Simulation summary

compound  space group  case  experiment  theory  remark  result
As4CoMn  P2/m  -  -  rVV10  -  D(E) averaged from about 0.4 eV below to about 0.4 eV above E_F 0.422 states/eV per atom; spin polarisation near the Fermi level -41.74 %; largest local magnetic moment (spin contribution) 0.607 Bohr magnetons
Pd2SnZr  P63/mmc  -  -  PET-OMAD-S (machine-learned potential)  -  wavenumber of the lowest-lying optical phonon at the Brillouin zone centre (negative if imaginary) 66.41 cm⁻¹
BaK2O7Ta2  I4/mmm  -  -  r2SCAN+D3(BJ)  -  m_e* 0.46 m_0
P2Ru2Ti  I4/mmm  -  -  PET-MAD-S 1.6 (machine-learned potential)  -  wavenumber of the lowest-lying optical phonon at the Brillouin zone centre (negative if imaginary) 100.7 cm⁻¹
CdZn3O4  Amm2  -  CdZn3O4 (alloy, P63mc): band gap = 2.46 eV (film, near-band-edge luminescence)  HSE  -  theoretical band-gap energy 1.92 eV
BaGa  R-3m  under uniaxial strain of +3% in the [11-20] direction  -  DFT-LDA  -  theoretical band-gap energy 0.00 eV
tantalum (Ta)  Im-3m  -1.5% (111) biaxial strain, out-of-plane dimension fixed  unstrained Ta (Im-3m): plasma energy = 6.2 eV, plasma energy = 7.2 eV (295 K, Drude fit)  r2SCAN+SOC  -  D(E) averaged from about 0.2 eV below to about 0.2 eV above E_F 1.278 states/eV per atom; average v_F 6.093 10⁵ m/s; intraband plasma frequency ω_p (isotropic average) 8.982 eV; basal-plane Drude plasma energy ħω_p 8.985 eV; c-axis Drude plasma frequency 8.976 eV; direction-averaged ρλ 4.228 10⁻¹⁶ Ω m²
ClH2I3Y2  P3m1  -  -  PET-OMat-S+D3(BJ) (machine-learned potential)  -  wavenumber of the lowest-lying optical phonon at the Brillouin zone centre (negative if imaginary) 18.44 cm⁻¹
δ′-Ti2N  I41/amd  -3% biaxial strain in the (100) plane  -  GFN1-xTB (tight binding)  without LO-TO splitting  top zone-centre optical mode 391 cm⁻¹
C2TiV3  P3m1  -  -  mBEEF  -  heat of formation -0.54 eV per atom
Al5Si3Sr2  P-4m2  -  -  GGA-PBEsol  doubtful  D(E) averaged from about 0.2 eV below to about 0.2 eV above E_F 0.426 states/eV per atom
CsCuC2  P4/mmm  -  -  GGA-PBEsol  -  C33 288.0 GPa; C44 0.83 GPa; Hill-averaged Poisson ratio 0.308
TaGa2Al  I4/mmm  -  -  GGA-PBEsol  -  C13 68.82 GPa; C33 272.2 GPa; C44 90.84 GPa; intraband plasma frequency ω_p (isotropic average) 2.335 eV; basal-plane Drude plasma energy ħω_p 2.049 eV; c-axis Drude plasma frequency 2.822 eV
NiAs-type aluminum phosphide  P63/mmc  -  -  r²SCAN  -  D(E) averaged from about 0.2 eV below to about 0.2 eV above E_F 0.123 states/eV per atom
theta-manganese mononitride  I4/mmm  biaxial ε_∥ = +2.4%, (001) plane  -  GGA-PBEsol  -  volume per atom 8.8 Å³/atom
Sb2SrTl2  R-3m  -  -  PET-OMat-S (machine-learned potential)  -  volume per atom 37.0 Å³/atom